| Compound | Symmetry | Case | Theory | Atomic volume [Å^3/atom] | lab value |
|---|---|---|---|---|---|
| cubic MgO2 | - | +1% biaxial strain in the (110) plane | PET-MAD-S 1.6 (machine-learned potential) | 9.6 | - |
| ScMn4Al8 | #139 | - | DFT (PBE) | 14.2 | volume 14.99 Å³/atom (diffraction) |
| TaNb | #65 | - | r2SCAN meta-GGA | 18.1 | - |
| InGaAsSb | #156 | +1.6% biaxial strain in the (10-10) plane | DFT-LDA | 28.1 | - |